Q: What does CHGNet 0.3.0 (machine-learned potential) give for orthorhombic TaOS [Cmmm, no. 65] (remark: without LO-TO splitting)?
A: The highest-frequency Γ mode without LO–TO splitting is 544 cm⁻¹.

Task: estimate the HSE06@PBE result for monoclinic AlGaNP [Cm, no. 8].
Answer: theoretical electronic band gap 0.92 eV

Q: What does LDA give for orthorhombic Hf3O8 [Cmmm, no. 65] (remark: doubtful)?
A: The electronic density of states near the Fermi level (within about 0.4 eV) is 1.077 states/eV per atom.

Q: What does LDA give for monoclinic Al5Co2 [C2/m, no. 12] (+2.4% (100) biaxial strain, out-of-plane dimension fixed)?
A: The electronic density of states near the Fermi level (within about 0.2 eV) is 0.437 states/eV per atom, the strain-induced change in total energy is 15.46 meV/atom and the ⟨σ∥⟩ (tension positive) is 7.406 GPa.

Task: estimate the rigid-ion Morse (force field) result for t-zirconium(IV) oxide (uniaxially strained by +0.5% along [110]) (remark: doubtful).
Answer: frequency of the lowest Γ-point optical mode (negative values denote imaginary frequencies) 207.8 cm⁻¹

Q: What does PBEsol give for Li8PbO6 [R-3] (+0.8% uniaxial strain along [0001])?
A: The strain-induced change in total energy is 0.172 meV/atom and the uniaxial stress (tension positive) is 1.119 GPa.

Q: What does r2SCAN give for B2 TiAu [Pm-3m]?
A: The net magnetization is 0.55 Bohr magnetons per atom.

Task: estimate the PBEsol result for TaNiSi2 [I4/mmm] (at 5 GPa).
Answer: electronic density of states near the Fermi level (within about 0.2 eV) 0.724 states/eV per atom and average electron speed at the Fermi level 3.080 10⁵ m/s

Q: What does r2SCAN give for zincblende Sn0.5Ge0.5?
A: The atomic volume is 28.8 Å3/atom.

Q: What does MACE-MPA-0 (machine-learned potential) give for ferroelectric LiTaO3 [R3c] (started as R3c)?
A: The energy relative to the C2/c phase is -52.17 meV/atom.

Task: estimate the PBEsol result for tetragonal YMg2CAs [P4mm, no. 99] (remark: doubtful: it relaxed to a cell whose proportions differ from the given one's by over 8%).
Answer: electronic density of states near the Fermi level (within about 0.2 eV) 0.104 states/eV per atom, Voigt–Reuss–Hill shear modulus 59.26 GPa, Hill-averaged Young's modulus 142.3 GPa, elastic constant C11 187.2 GPa, elastic constant C12 42.24 GPa and elastic constant C13 49.35 GPa

In experiments on TaBiBa2O6 (R-3), the band gap is 3.2 eV (film, 40 nm, optical absorption).
Task: estimate the LDA result for tetragonal TaBiBa2O6 [I4/m, no. 87] (uniaxially strained by +2.4% along [001], zero transverse strain).
Answer: theoretical electronic band gap 2.64 eV

Task: estimate the r²SCAN+D3(BJ) result for trigonal Zr2HfS3Se3 [P3m1, no. 156].
Answer: atomic volume 23.9 Å3/atom

Experiment gives Fe3O4 (Fd-3m) an ordered moment of 3.6 μB (single crystal, for Fe, 298 K, B (octahedral) site, possibly 1.2% Ti, room temperature uncertain).
Q: What does AM05 give for cubic triiron tetraoxide [Fd-3m, no. 227] (remark: not the ground state)?
A: The electronic density of states near the Fermi level (within about 0.4 eV) is 0.887 states/eV per atom, the spin polarisation of the electronic states near the Fermi level is -91.28 % and the largest atomic spin magnetic moment is 3.351 μ_B.

Q: What does MACE-MPA-0 (machine-learned potential) give for Ta3Nb3C2N4 [P-3m1]?
A: The atomic volume is 11.2 Å3/atom.

Q: What does PET-OMat-S (machine-learned potential) give for monoclinic CoFe3S2Se2 [Pm, no. 6] (uniaxially strained by -2% along [100])?
A: The atomic volume is 13.4 Å3/atom.